Simulation summary

| formula | space group | system | lab value | method | remark | result |
|---|---|---|---|---|---|---|
| Ba3ZrTi2O9 | Amm2 | - | - | HSE | - | calculated largest spacing between adjacent energy levels near the Fermi level 4.175 eV; calculated HOMO-LUMO gap 4.175 eV |
| BaGaAlTe₄ | - | (100)-oriented slab, ca. 8 Å thick, in the ordered crystal's own setting, outermost Te sites occupied by S | - | HSE | - | CBM depth below vacuum 2.90 eV |
| NiPdSi | P-62m | - | - | r²SCAN | - | V/N 12.6 Å³/atom |
| Zr₆CN₂ | P-31m | (10-10) facet, 4.9 Å thin film | - | SOGGA | - | DOS near EF (about ±0.2 eV) 0.903 states/eV per atom |
| perovskite lanthanum indate | - | gallium on the indium site, 12.5% Ga doping | - | HSE | - | a-axis lattice constant 5.900 Å; lattice parameter b 8.186 Å; lattice parameter c 5.691 Å; ⟨dNN⟩ (dopant site, 6-fold coordination) 2.038 Å; relative change in volume per atom -1.797 % |
| Ag₇Al | Fm-3m | germanium on the aluminum site, 1-in-4 replacement | - | GGA-PBEsol | - | substitutional energy 0.65 eV |
| Ca2FeO3Br | P4/nmm | sheet, 1 layer | - | HISS | not the ground state | max. atomic spin moment ms 4.091 μB |
| ordered Ba₀.₂₅Sr₀.₅Ca₀.₂₅Se | P2/m | tellurium on the selenium site (next to 2 Ba, 1 Ca and 3 Sr), 1-in-16 replacement | - | N12 | doubtful: it includes the strain energy of another functional's geometry | substitutional energy 0.87 eV |
| Ti₂CO | - | (110)-oriented slab, thickness ~8 Å, Mn replacing the outermost Ti atoms | - | PBEsol+DMFT | - | long-time d-shell moment in the paramagnet (maximum over sites) 1.976 μB; instantaneous d-shell moment (maximum over sites) 2.687 μB |
| Nb₅Si₂P | Fmmm | neutral phosphorus-on-silicon antisite, 32-site supercell, all Δμ = 0 relative to the elemental phases | - | BEEF-vdW | doubtful: it includes the strain energy of another functional's geometry | formation enthalpy -0.38 eV |
| Fe₂CoNi₅ | Pbam | neutral nickel-on-cobalt antisite, 32-site supercell, all Δμ = 0 relative to the elemental phases | - | GGA-PBEsol | - | formation enthalpy -0.08 eV |
| TiV₃ | Fm-3m | hafnium on the titanium site, 1-in-8 replacement | - | GGA-PBEsol | - | substitutional energy 0.45 eV |
| SrAg2Al3 | P6/mmm | Au substituting for Ag, 1 in 12 | - | OFR2 | - | DOS near EF (about ±0.4 eV) 0.283 states/eV per atom |
| V2WSi2 | P4/mbm | - | - | N12 | - | DOS near EF (about ±0.2 eV) 0.830 states/eV per atom |
| ZrVPt₆ | P4/mmm | neutral zirconium monovacancy, 32 atoms per supercell | - | GGA-PBEsol | - | DOS near EF (about ±0.4 eV) 0.801 states/eV per atom; spin polarization near EF 38.61 %; max. atomic spin moment ms 0.966 μB |
| ordered Cd₀.₈Hg₀.₂Se | R3m | (11-20) facet, 4.3 Å thin film | - | HSE | - | calculated minimum vertical band gap 2.540 eV |
| rock-salt strontium polonide | - | (001) facet, 16.9 Å thin film | - | r²SCAN+SOC | - | ionization potential 3.85 eV |
| RhCoNi₂Ag₂ | P1 | - | - | GGA-PBEsol | - | V/N 13.1 Å³/atom |
| BeZn₂Hg₂Te₅ | P1 | - | - | r²SCAN | - | average electron effective mass 0.09 m₀ |
| MgAuP | P3m1 | (11-20) facet, 4.1 Å thin film | - | MACE-MPA-0 (machine-learned potential) | - | γ_surf 0.50 J/m^2 |
| Sr₃SiO | Pnma | (001) facet, 3.5 Å thin film | bulk Sr3SiO (Pnma): band gap = 0.84 eV (powder, diffuse reflectance) | HSE | - | calculated minimum vertical band gap 0.444 eV |
| Ca₅Ag₄Zn | P4/mmm | (101) facet, 10.7 Å thin film | - | GGA-PBEsol | - | γ_surf 0.90 J/m^2 |
| Ta₆C₃N | R3 | germanium on the carbon site (site 3 of 3), 1-in-12 replacement | - | r²SCAN+SOC | - | substitutional energy 4.47 eV |
| InGaSe₃ | C2/m | atomically thin sheet, 1-layer | - | rVV10 | - | hole effective mass (harmonic mean over directions) 1.344 m₀ |
| SrCaGa4O8 | Imm2 | neutral O vacancy (site 2 of 3), 28-atom cell | - | DD-RSH-CAM | - | calculated largest spacing between adjacent energy levels near the Fermi level 5.317 eV; calculated HOMO-LUMO gap 5.317 eV |
| TaNbO₅ | P2₁/m | (010) facet, 5.7 Å thin film | - | r²SCAN | - | γ_surf 0.78 J/m^2 |
| Sn₃Sb₂Se₆ | P-31m | (10-10) facet, 12.1 Å thin film | - | r²SCAN | doubtful: the cell's symmetry or starting geometry may have kept it from a lower structure | calculated energy gap 0.00 eV |
| NaLuSe₂ | R-3m | (10-10) facet, 10.4 Å thin film | - | r²SCAN | - | mean nearest-neighbor separation 2.714 Å; geometric slab thickness excluding atomic radii 9.411 Å; minimum distance between any two atoms 2.559 Å |
| Sb₄As₂SeS₂ | C2/m | - | - | SevenNet-l3i5 (machine-learned potential) | doubtful: it relaxed to a cell whose proportions differ from the given one's by over 8% | transverse acoustic velocity vT in polycrystalline form 1.436 km/s; Debye temperature from elastic constants 153.8 K |
| Mg15Y | P-6m2 | Li substituting for Mg (site 5 of 5), 1 in 30 | - | r²SCAN+SOC | - | DOS near EF (about ±0.4 eV) 0.453 states/eV per atom |
| CsK₂OCl | P4/mbm | - | - | MACE-MPA-0+D3(BJ) (machine-learned potential) | - | second-order elastic constant C44 8.67 GPa; highest Gamma-point phonon wavenumber of the calculated cell 279.5 cm⁻¹; Poisson's ratio (Voigt–Reuss–Hill average) 0.289; longitudinal wave speed cL in a polycrystal 3.693 km/s; transverse acoustic velocity vT in polycrystalline form 2.010 km/s; Debye temperature from elastic constants 216.3 K |
| PdCuSn | I4/mmm | (001) facet, 13.5 Å thin film | - | GGA-PBEsol | doubtful | DOS near EF (about ±0.2 eV) 0.487 states/eV per atom |